Calculated properties

| crystal | symmetry | case | measured | functional | remark | computed smallest direct gap [eV] |
|---|---|---|---|---|---|---|
| monoclinic Ga₂Al₂P₃As | Cm | (010) face, 9.8 Å thick layer | - | DFT (PBEsol) | - | 1.229 |
| orthorhombic Ge₂NBr | Pmn2₁ | - | - | DFT-LDA | - | 1.011 |
| trigonal Si₂GeSn | P3m1 | (11-20) face, 10.3-Å-thick slab passivated with hydrogen | - | HSEsol | - | 1.936 |
| MgIn2Se4 | R-3m | - | - | HSEsol | - | 1.140 |
| 2H-SiGe | - | (10-10) face, 10.3-Å-thick slab passivated with hydrogen | - | DFT (PBEsol) | - | 0.883 |
| ferroelectric lithium tantalate | - | (11-20) face, 10.4 Å thick layer | bulk LiTaO3 (R3c): smallest direct gap 4.9 eV (298 K) | DFT (PBE) | - | 3.489 |
| monoclinic Sn₃SiS₈ | C2/m | nanosheet, 1-layer | - | HSE06@PBE | - | 2.051 |
| rhombohedral Ga₃Al₂P₄As | R3m | (11-20) face, 7.9 Å thick layer | - | HSE06 hybrid DFT | - | 2.297 |
| rhombohedral AlBN₂ | R3m | (11-20) face, 14.2 Å thick layer | - | HSE06 hybrid DFT | doubtful: the cells may differ in a second way, such as a distortion that only some of them made, so their differences needn't come from the stated change | 3.546 |
| rhombohedral Rb₂O (rubidium monoxide) | R-3m | (10-11) face, 10.9 Å thick layer | - | HSE06@PBE | - | 1.647 |
| zinc-blende AlP | F-43m | (110) surface, 9.7 Å film | bulk AlP (F-43m): smallest direct gap 3.62 eV | PBE0@PBE | - | 2.655 |
| hexagonal SiSn | P6₃mc | - | - | HSE06@PBE | - | 0.683 |
| alpha-GeSe | Pnma | sheet, 4 layers | GeSe (Pnma): smallest direct gap 1.52 eV (nanostructure, 4 layers, diffuse reflectance) | DFT-LDA | - | 0.824 |
| trigonal MoSeTe | P3m1 | - | - | DFT-LDA | doubtful: the gap is so narrow that the bands may be crossed or inverted | 0.770 |
| BaClBr | P4/nmm | (100) surface, 12.3 Å film | - | PBE0@PBE | - | 6.720 |
| Ge2SSe | Pmc21 | sheet, 3 layers | bulk Ge2SSe (alloy, Pnma): smallest direct gap 1.38 eV (polarised absorption and photoreflectance) | HSE06@PBE | - | 1.564 |